Within PBE, the (0001) surface of trigonal Te [P3121] (9.9 Å film) is found to have a work function Φ of 4.48 eV. Experiment gives Te (P3121) a work function of 4.7 eV (polycrystal, preferred literature value). A sheet of AlOF [Pmmn] (2 layers) was studied in PBE0@PBE, where its E_vac − E_CBM equals 1.49 eV. Within LDA, a sheet of Tl2O [R-3m] (3 layers) is found to have a cleaving energy of 0.30 J m-2. Within LDA, a Sn-on-Al substitution (SnAl) (site 1 of 3) in Al2O3 [R-3] (site fraction 1/16) is found to have a unit cell dimension a of 4.867 angstrom, a lattice parameter c of 13.45 angstrom, a mean distance between the dopant and its 6 nearest neighbours of 2.140 angstrom and a volume change per atom of 4.588 %. AgAl5 [P2/m] was studied in EAM (force field), where its average volume per atom equals 16.6 Å3/atom. Within PBEsol, a neutral native O interstitial (O_i) in CaFeP2O7 [P-1] (vs. pure elements, 44 atoms/cell) is found to have a defect formation energy of -0.34 eV. Within PBEsol, the (11-20) surface of TiP-type HfAs [P6_3/mmc] (9.4 Å slab) is found to have a calculated E_g of 0.00 eV. Within PBE+D3(BJ), an atomically thin sheet of α-HfNBr (1 ML) is found to have a mean nearest-neighbour distance of 2.328 angstrom, a vertical distance between the top and bottom atoms of 5.889 angstrom, a unit cell dimension a of 3.553 angstrom and a b of 4.101 angstrom. Within PBE, the (11-20) surface of ZnSiN2 [P3m1] (9.2 Å slab) is found to have a surface formation energy of 0.90 J m-2. Within PBEsol+D3(BJ), an atomically thin sheet of LaTe3 [Cmcm] (2 monolayers) (remark: doubtful) is found to have a D(E) averaged from about 0.2 eV below to about 0.2 eV above E_F of 0.262 states/eV per atom. PbSnTe2 [P4/mmm] was studied in HSE06@PBE, where its calculated E_g equals 0.37 eV. The (10-10) surface of C14 TaCo2 [P63/mmc] (8.3 Å film) was studied in r²SCAN+rVV10, where its net spin moment equals 1.05 Bohr magnetons per atom. A (001) surface slab of CoAl6 (with a thickness of about 13 Å) was studied in PBE, where its work function Φ equals 4.03 eV. Within r²SCAN, the neutral Y vacancy (VY) (site 2 of 2) in Y2ScAlO6 [R3] (40-atom simulation cell) is found to have an average outward displacement of the defect's nearest neighbors of 0.247 angstrom and a maximum host-atom displacement of 0.346 angstrom. The (110) surface of CoSbO4 [Imma] (6.3 Å slab) was studied in PBEsol, where its surface formation energy equals 1.08 J m-2. HfZr3N4 [Cmmm] was studied in PBEsol, where its calculated E_g equals 0.00 eV. A Br-on-S substitution (BrS) (next to 3 Zr) in ZrPtS2Se2 [P3m1] (site fraction 1/8) was studied in PET-MAD-S 1.6 (machine-learned potential) (remark: doubtful: it includes the strain energy of another functional's geometry), where its substitution energy E_sub equals 0.11 eV. An atomically thin sheet of Sb2OTe2 [C2/m] (1 ML) was studied in PBE+D3(BJ), where its m_h* (harmonic average over directions) equals 0.481 m₀. A sheet of Si was studied in HSE06, where its calculated E_g equals 0.00 eV. The neutral Zn vacancy (VZn) in MgZnSiO4 [Imma] (vs. pure elements, 28 atoms/cell) was studied in r²SCAN, where its defect formation energy equals 5.36 eV. Within optB88-vdW, HgTe [F-43m] is found to have an average volume per atom of 37.5 Å3/atom. Measurements on it find a volume of 33.70 Å³/atom (diffraction). A Cl-on-O substitution (ClO) (site 3 of 10) in YScSiO5 [C2] (site fraction 1/20) was studied in HSEsol, where its calculated largest gap near E_F equals 5.071 eV, its calculated gap between the highest occupied and lowest unoccupied levels equals 1.214 eV, its total spin magnetic moment of the cell equals 1 Bohr magnetons and its largest local spin magnetic moment μ_spin equals 0.446 Bohr magnetons. In substituting for Sn in TiSn2Se6 [P-3m1] (1 in 8) was studied in PBE+D3(BJ), where its substitution energy E_sub equals 0.30 eV. Within PBE, a Se-on-Te substitution (SeTe) in rock-salt PbTe (site fraction 1/16) (remark: doubtful) is found to have a substitution energy E_sub of -0.18 eV.